formula & symmetry & system & functional & remark & result & observed \\
\hline
SeTeV & - & nanosheet, -1% biaxial strain in its plane & AM05 & - & max. atomic spin moment m$_{s}$ 1.176 Bohr magnetons & - \\
LiPd$_{2}$Tl & I4/mmm & - & SevenNet-l3i5 (machine-learned potential) & - & cell volume per atom 16.7 Å³/atom & - \\
rock-salt HfN & Fm-3m & - & r2SCAN & - & cell volume per atom 11.6 Å³/atom & volume 11.53 Å³/atom (diffraction) \\
AlCuIn & Amm2 & +1% uniaxial strain along [100] & PBE & - & distance from copper to the furthest atom in its first coordination sphere 2.831 Å; mean strain normal to the load axis -0.341 % & - \\
CoFe$_{2}$Ni & R3m & - & PBE & - & average DOS within approximately ±0.2 eV of the Fermi level 1.151 states/eV per atom; ⟨v$_{F}$⟩ 2.344 10⁵ m/s; near-E$_{F}$ spin polarization -67.39 %; max. atomic spin moment m$_{s}$ 2.535 Bohr magnetons & - \\
WAg & Cmmm & - & CHGNet 0.3.0 (machine-learned potential) & - & cell volume per atom 16.9 Å³/atom & - \\
AsGa$_{6}$N$_{3}$P$_{2}$ & P31m & - & LDA & - & average DOS within approximately ±0.4 eV of the Fermi level 0.095 states/eV per atom & - \\
Cl$_{3}$NaTl & Fm$\bar{3}$m & - & MACE-MPA-0 (machine-learned potential) & - & min. optical phonon freq. at Γ (imag. as negative) -111.6 cm^-1 & - \\
TaNbC & Pm & - & PET-OMat-S (machine-learned potential) & - & B$_{0}$ 220 GPa & - \\
MnFePtCo5 & Pmmm & - & MACE-MPA-0 (machine-learned potential) & - & B$_{0}$ 180 GPa & - \\
Y2PCl3 & P4/mmm & - & MACE-MPA-0 (machine-learned potential) & - & Voigt–Reuss–Hill shear modulus 29.21 GPa; E$_{VRH}$ 74.22 GPa; elastic stiffness constant C$_{11}$ 120.7 GPa; elastic stiffness constant C$_{12}$ 26.27 GPa; elastic stiffness constant C$_{13}$ 5.51 GPa; elastic stiffness constant C$_{33}$ 171.0 GPa & - \\
AgInLi$_{4}$Sn$_{2}$ & R$\bar{3}$m & - & PET-OMat-S (machine-learned potential) & - & Voigt–Reuss–Hill shear modulus 13.35 GPa; E$_{VRH}$ 35.77 GPa; elastic stiffness constant C$_{11}$ 72.37 GPa; elastic stiffness constant C$_{12}$ 25.31 GPa; elastic stiffness constant C$_{13}$ 14.16 GPa; elastic stiffness constant C$_{33}$ 83.14 GPa & - \\
AgNi & P$\bar{6}$m2 & - & WC & doubtful & net magnetization 0.16 μB per atom & - \\
TaSnSe4 & P2/m & on the lattice of TaPtSe4 & rev-vdW-DF2 & - & average DOS within approximately ±0.2 eV of the Fermi level 0.402 states/eV per atom & - \\
tin(II) selenide & - & nanosheet, +2% biaxial strain in its plane & PW91 & - & electron affinity (EA) 3.53 eV & - \\
SrYCoO4 & Cmcm & Amm2 order with 78% unlike pairs & LDA & doubtful: it includes the strain energy of another functional's geometry & energy per atom referenced to the I4mm atomic arrangement 43.53 meV per atom & - \\